Calculated properties

Compound & Space group & Method & Atomic volume [Å³ per atom] & lab value \\
\hline
2H-tungsten disulfide & P6$_3$/mmc, hexagonal & r2SCAN+rVV10 & 18.1 & volume 17.68 Å³/atom (diffraction) \\